Formula  Space group  Case  measured  Theory  Remark  Result
CrO2  R3m  -  -  rev-vdW-DF2  -  C44 10.30 GPa; Poisson's ratio (Hill) 0.269
C7H7NO3Te  P-1  -  -  HSE06+D3  -  atomic volume 10.9 Å³ per atom
Ni3AuSn2  P6/mmm  P6/mmm order with 67% unlike pairs  -  rSCAN  -  calculated E_gap 0.00 eV
CoHf15  Cmmm  -  -  HSEsol  -  calculated E_gap 0.00 eV
As2SSe2  R-3m  uniaxial [11-20] strain of -1.2%  -  rev-vdW-DF2  -  me* 0.12 mₑ
ZnCoLa  P-62m  lattice fixed to that of LaIrZn  -  optB88-vdW  -  density of electronic states g(E) within roughly 0.2 eV on either side of the Fermi level 0.764 states/eV per atom
O  C2/m  4.5 GPa  -  HSE06+D3(BJ)  doubtful  reciprocal of the direction-averaged inverse hole effective mass 1.927 mₑ
Lu  P63/mmc  -  volume = 29.69 Å³/atom (diffraction)  DFT-PBEsol  -  atomic volume 27.5 Å³ per atom
Pd2PtFe2Mn  P2/m  -  -  AM05  not the ground state  total magnetic moment per atom 1.76 μ_B/atom
WCu12  Im-3  -  -  DFT-r2SCAN  -  atomic volume 12.5 Å³ per atom
FeCaPbN2  C2/m  -  -  DFT-PBEsol  -  atomic volume 16.1 Å³ per atom
Si7Ge2Sn5  R3m  4 GPa  -  revTPSS  -  calculated E_gap 0.00 eV
Au4Si2TeSe5  Cm  -  -  DFT-r2SCAN  -  ΔHf -0.12 eV atom⁻¹
GaAl5P5As  P3m1  -  -  MS2  -  reciprocal of the direction-averaged inverse hole effective mass 0.416 mₑ
CoB  I41/amd  -1% isotropic strain within the (001) plane  -  DFT-PBEsol  doubtful: the average over energy may be far from the value at the Fermi level itself, and can even change the other way  density of electronic states g(E) within roughly 0.2 eV on either side of the Fermi level 0.703 states/eV per atom
PtNbZr2S8  Imm2  -  -  HSE06+D3(BJ)  -  density of electronic states g(E) within roughly 0.4 eV on either side of the Fermi level 0.310 states/eV per atom